BaBe3O4 (P-62c), on the lattice of SrBe3O4; DFT-PBEsol; calculated minimum direct energy gap 4.464 eV
ScAl3C3 (P63/mmc), +0.5% uniaxial strain along [0001]; HSE03 (remark: doubtful: the step to a band edge, which was taken from another method's bands, may not hold here); calculated minimum direct energy gap 2.172 eV
MgZn3S4 (Pm); DFT-PBE; calculated minimum direct energy gap 2.366 eV [expt.: Zn0.75Mg0.25S (alloy, P63mc): band gap = 3.95 eV (film, 300 K, optical transmission)]
calcite-type GaBO3, (0001) plane strained biaxially by +3%; HSE06@PBE; calculated minimum direct energy gap 5.380 eV